Calculated properties

r²SCAN run on cherepanovite (rhodium monoarsenide), -0.8% uniaxial strain along [001] finished: D(E) averaged from about 0.2 eV below to about 0.2 eV above E_F = 0.433 states/eV per atom, strain-induced change in total energy = 0.503 meV/atom, axial stress under uniaxial loading (tensile positive) = -1.234 GPa
LDA run on Pt3Pd5 (I-4m2) finished: D(E) averaged from about 0.2 eV below to about 0.2 eV above E_F = 1.929 states/eV per atom
PET-MAD-S 1.6 (machine-learned potential) run on β-molybdenum disilicide (P6₂22, hexagonal) finished: V/N = 13.2 Å³ per atom [experiment: MoSi2 (I4/mmm): volume = 13.42 Å³/atom (diffraction)]
MACE-MPA-0 (machine-learned potential) run on monoclinic C₄MoTi₂V₄W (Cm, monoclinic) finished: enthalpy of formation = -0.46 eV atom⁻¹
GGA-PBEsol run on Pd8Ag (I4/mmm) (remark: without LO-TO splitting) finished: highest Γ-point phonon frequency = 201 cm⁻¹
TPSS run on Gd2S3-type yttrium oxide (Pnma, orthorhombic) finished: calculated band-gap energy = 2.83 eV [experiment: Y2O3 (Ia-3): band gap = 5.6 eV (approximate value)]
r²SCAN run on monoclinic As₃Ba₂Mn₂PRh₂ (C2, monoclinic), at 1.5 GPa finished: unit-cell parameter a = 5.686 Å, lattice parameter b = 12.40 Å, cell parameter along the c axis = 5.690 Å, crystallographic density D_x = 7.001 g cm⁻³, average nearest-neighbour interatomic distance = 2.519 Å, shortest Rh–neighbor distance in the first coordination shell = 2.259 Å
DD-r2SCANH run on orthorhombic CaMgO₁₀Ti₄ (Amm2, orthorhombic), +1% uniaxial strain along [001] finished: calculated lowest direct band-gap energy E_dir = 6.169 eV
PBEsol+D3(BJ) run on triclinic CH₇Ga₃O (P-1, triclinic) finished: calculated lowest direct band-gap energy E_dir = 2.634 eV
MGGAC run on rhombohedral BrCrTe (R3m, rhombohedral) finished: maximum spin magnetic moment on a single atom = 3.351 μB
rVV10 run on monoclinic C₂H₆Se₆ (P2₁/c, monoclinic) finished: directional harmonic mean hole mass ⟨1/m_h*⟩⁻¹ = 1.761 m_e
HSE06 run on cubic tungsten trisulfide (Pm-3m, cubic), +0.5% uniaxial strain along [111] finished: calculated band-gap energy = 0.00 eV
r2SCAN+rVV10 run on monoclinic C₆H₁₀F₆N₂Si (P2/c, monoclinic), at 4 GPa finished: CBM effective mass = 1.71 m_e
r2SCAN+rVV10 run on CuAu-ordered Ga2PAs (P-4m2), +2% biaxial strain in the (001) plane, other dimensions held finished: strain-induced change in total energy = 10.95 meV/atom, average in-plane normal stress (+ tensile, − compressive) = 3.760 GPa
rev-vdW-DF2 run on beta-lead(II) oxide (Pbcm, orthorhombic) finished: V/N = 19.7 Å³ per atom [experiment: volume = 19.08 Å³/atom (diffraction)]
HSE06 run on trigonal Ge₆SSe₃Te₂ (P3m1, trigonal) finished: calculated band-gap energy = 0.71 eV